Computed values

Task: estimate the GGA-PBEsol result for the Al2 Ga1 Sb3(010) surface (Cm) (19.6-Å-thick slab).
Answer: mean distance to the closest neighbouring atom 2.651 Å, slab thickness between the outermost nuclei 17.97 Å and separation of the closest pair of atoms 2.626 Å

Q: What does MACE-MPA-0 (machine-learned potential) give for Al1 As2 In2 P1 (P3m1) (remark: without LO-TO splitting)?
A: The ω_max(Γ) is 337 cm^-1.

Task: estimate the GGA-PBEsol result for the (010) surface of K2PdO2 (Immm) (10.5 Å film) (remark: doubtful: the gap is so narrow that the bands may be crossed or inverted).
Answer: computed bandgap 0.13 eV

Task: estimate the PET-OMat-S (machine-learned potential) result for the (11-20) surface of KTiPBr (R3m) (3.8 Å film).
Answer: surface energy 0.25 J/m^2

Q: What does HSE06@PBE give for the (100) surface of Al5P2As3 (Imm2) (4.0 Å film)?
A: The electron affinity χ is 3.47 eV.

Q: What does GGA-PBEsol give for magnesium tin nitride (MgSnN₂) (R3m)?
A: The cell volume per atom is 14.0 Å³/atom.

Q: What does PET-OMat-S (machine-learned potential) give for the Pd1 Si6 Sr2 Zn1(010) surface (Cm) (8.8-Å-thick slab)?
A: The surface energy is 0.61 J/m^2.

Task: estimate the GGA-PBE result for the Co3 Pd1(100) surface (Imm2) (7.7-Å-thick slab).
Answer: electronic density of states near the Fermi level (within about 0.2 eV) 1.050 states/eV per atom, spin polarization around the Fermi energy -82.66 % and largest single-site spin moment (m_max) 2.037 μB

Q: What does r2SCAN+rVV10 give for a sheet of YCI (C2/m) (2 layers)?
A: The work function is 4.39 eV.

Task: estimate the PET-OMAD-S (machine-learned potential) result for RhCuAl4 (I422).
Answer: E_form -0.45 eV/atom

Q: What does GGA-PBEsol give for In substituting for Si in SiGe7 (P3m1) (1 in 4)?
A: The computed energy gap between occupied and unoccupied states is 0.000 eV.

Q: What does CHGNet 0.3.0 (machine-learned potential) give for B1 aluminum nitride?
A: The cell volume per atom is 8.4 Å³/atom.
In the lab, AlN (P63mc) shows a volume of 10.43 Å³/atom (diffraction).